PET-OMat-S (machine-learned potential) predicts that ScZnAlO4 (R3m) has a compression modulus of 171 GPa.

DFT-PBEsol gives MgGa2Se3Te (P1) (under uniaxial strain of +1.5% in the [010] direction) (remark: without LO-TO splitting) a highest Γ-point phonon frequency of 273 cm^-1.

SCAN predicts that VCu3 (Pm-3m) has an atomic volume of 12.5 Å³/atom.

PBE0 gives ordered Sn0.1Ge0.3Si0.6 (I-4m2) (uniaxial strain ∥ [110]: -3%, transverse dimensions constant) a calculated lowest direct bandgap of 1.413 eV, a strain energy of 9.141 meV per atom and a tension-positive uniaxial stress of -4.461 GPa.

DFT (r2SCAN) predicts that MgIr2Ga (Fm-3m) has a ΔH_f of -0.51 eV/atom.

DFT-PBEsol gives MoNi3 (P63/mmc) an electrical resistivity at 300 K of 30.1 micro-ohm cm.

Experiment gives TaN (P-62m) at ambient pressure a volume of 11.34 Å³/atom (diffraction). hybrid DFT (HSE06) gives epsilon-tantalum mononitride (P-62m) (external pressure of 8 GPa) an atomic volume of 11.0 Å³/atom.

hybrid DFT (HSE06) predicts that SnAs (C2/m) has a calculated energy band gap of 0.50 eV.

DFT (r2SCAN) predicts that Sr2N2Cl (C2/c) (remark: without LO-TO splitting) has a highest Γ-point phonon frequency of 1265 cm^-1.

DFT (r2SCAN) gives Be3Hg3S4Se2 (P3m1) a mass per unit volume of 6.136 g/cm^3, a mean NN distance of 2.270 angstrom, an a of 3.787 angstrom, a c-axis length of 19.93 angstrom and a mean distance between the beryllium site and the 4 closest atoms of 2.236 angstrom.

DFT-PBEsol gives K3Ag3BiP (R3m) an atomic volume of 28.4 Å³/atom.

DFT (r2SCAN) predicts that Ca2Os2Ge2C (C2/m) (+1.2% shear strain between [010] and [001]) has a DOS within ~0.2 eV of E_F of 0.323 states/eV per atom, a strain energy of 0.445 meV per atom and a shear stress component of 0.655 GPa.